First-principles data

According to PBEsol, Cs2BaCd2Te4 [C2/m] has a volume of 40.1 Å³ per atom.
According to r2SCAN+rVV10, W2MoVTe8 [P3m1] has a largest spin moment on one atom of 1.210 μB.
According to HSE06, Au6Ge5 [C2/m] has a density of states within about 0.4 eV of the Fermi level of 0.290 states/eV per atom.
According to PBEsol, Co3Cu3Al2 [Amm2] (+0.75% biaxial strain in the (001) plane) has a longest distance from Al to its first shell of neighbours of 2.574 Å and a strain normal to the (001) plane of -0.682 %.
According to r2SCAN, ScHf2VC4 [P2/m] (-4.5% biaxial strain in the (010) plane, other dimensions held) has a density of states within about 0.2 eV of the Fermi level of 0.163 states/eV per atom and a mean in-plane stress, positive in tension of -33.23 GPa.
At the r2SCAN level, CaTiBr5 [C2/c] (remark: doubtful) shows a mean electron mass of 3.01 electron masses.
According to HSE06+D3(BJ), C34H24O2 [C2/c] has an energy of formation of -0.03 eV per atom.
At the LDA level, Ti2TaNi [Ama2] shows a density of states within about 0.2 eV of the Fermi level of 0.964 states/eV per atom.
According to CAM-B3LYP, Pb3SnSe3Te [Amm2] (-2% biaxial strain in the (001) plane) (remark: doubtful: the run may have ended in a false, metastable or unconverged electronic or spin state) has a calculated band gap of 0.79 eV.
According to PBEsol, Si [C2/m] (+2.4% biaxial strain in the (010) plane) has a mean electron mass of 0.27 electron masses. In experiments on unstrained Si (Fd-3m), the electron mass is 0.26 mₑ (a conductivity mass).
According to HSE06+D3, Xe [P63/mmc] (at 8 GPa) has a calculated smallest direct gap of 7.975 eV. When Xe (solid, Fm-3m) at ambient pressure is measured, the band gap is 9.3 eV (55 K).
At the r2SCAN+rVV10 level, ordered Hf0.5Zr0.5Se2 [P2/m] shows an energy of formation of -1.56 eV per atom.